Computed values

AFQMC, under hydrostatic pressure run on aragonite-type SrCO3, on the r2SCAN structure (remark: in a supercell of 20 atoms, carried to the infinite crystal by the RPA) finished: bulk modulus K = 60 GPa; vs experimental value: bulk modulus = 58 GPa (strontianite, diamond-anvil direct volume measurement)
DFT-HSE06 run on LiBH4 [Pnma] finished: average volume per atom = 8.7 Å^3/atom
revTPSS run on tetragonal TlSe finished: average volume per atom = 28.1 Å^3/atom; vs experimental value: volume = 28.02 Å³/atom (diffraction)
PBE+U run on LiCuVO4 [Imma, #74] (remark: of the electrons alone, at long wavelengths) finished: n = 2.56, birefringence Δn = 0.692